Simulation summary

## Mo2NbAl (space group Fm-3m)
DFT (PBE) results
density: 8.046 g/cm³
mean distance to the nearest neighbour: 2.754 Å
lattice constant a: 6.361 Å
mean distance from the Al site to its 8 nearest neighbours: 2.754 Å

## GaInN2 (space group P3m1)
r2SCAN meta-GGA results
remark: without LO-TO splitting
highest zone-center phonon: 661 cm-1

## wurtzite BP
PET-MAD-S 1.6 (machine-learned potential) results
shear modulus (Hill average): 158.3 GPa
Young's modulus (Hill average): 361.6 GPa
elastic constant C11: 401.0 GPa
elastic constant C12: 72.94 GPa
elastic constant C13: 30.89 GPa
elastic constant C33: 444.1 GPa
expt.: BP (F-43m): shear modulus = 136 GPa, Young's modulus = 362 GPa (polycrystal, nanoindentation)

## Sn4S5Se3 (space group R3m), ε = -2.25% along [1-100], all other strain components zero
r2SCAN meta-GGA results
computed smallest direct gap: 0.833 eV
expt.: unstrained SnS1.25Se0.75 (alloy, P-3m1): optical gap = 1.71 eV (300 K, piezoreflectance)

## Pb2HfZrO6 (space group Fm-3m)
rSCAN results
computed smallest direct gap: 2.866 eV

## rutile PtO2 (space group P4_2/mnm)
DFT (PBEsol) results
density of states within about 0.2 eV of the Fermi level: 0.513 states/eV per atom

## AlBN2 (space group Pmm2)
rSCAN results
hole mass (harmonic mean over directions): 1.671 m_e

## Zn4SiGe3N8 (space group P1)
r2SCAN meta-GGA results
longest distance from Si to its first shell of neighbours: 1.780 Å

## GaB5P3As3 (space group P3m1), +1% axial strain in the [0001] direction
AM05 results
computed band gap: 0.0 eV

## AlNb3C2 (space group P6_3/mmc)
DFT-LDA results
remark: doubtful: it includes the strain energy of another functional's geometry
formation energy: -0.6 eV/atom

## HfZr2VN4 (space group Pmm2)
DFT-LDA results
magnetic moment: 0.0 μB/atom

## elpasolite-type InAgCs2F6
r2SCAN meta-GGA results
computed band gap: 2.6 eV

## Al2Ga3InN6 (space group R3), biaxially strained by -1.5% in the (0001) plane
DFT-LDA results
computed smallest direct gap: 2.173 eV

## CdGeSb2Te5 (space group P3m1), biaxially strained by -0.75% in the (0001) plane
HSE06 hybrid DFT results
remark: doubtful: the step to a band edge, which was taken from another method's bands, may not hold here
computed smallest direct gap: 0.625 eV

## ZrSrN2 (space group R-3m), biaxially strained by -2.4% in the (0001) plane
PET-MAD-S 1.6 (machine-learned potential) results
remark: without LO-TO splitting
highest zone-center phonon: 627 cm-1

## CaSnPb2 (space group P4/mmm)
AM05 results
volume: 29 Å³/atom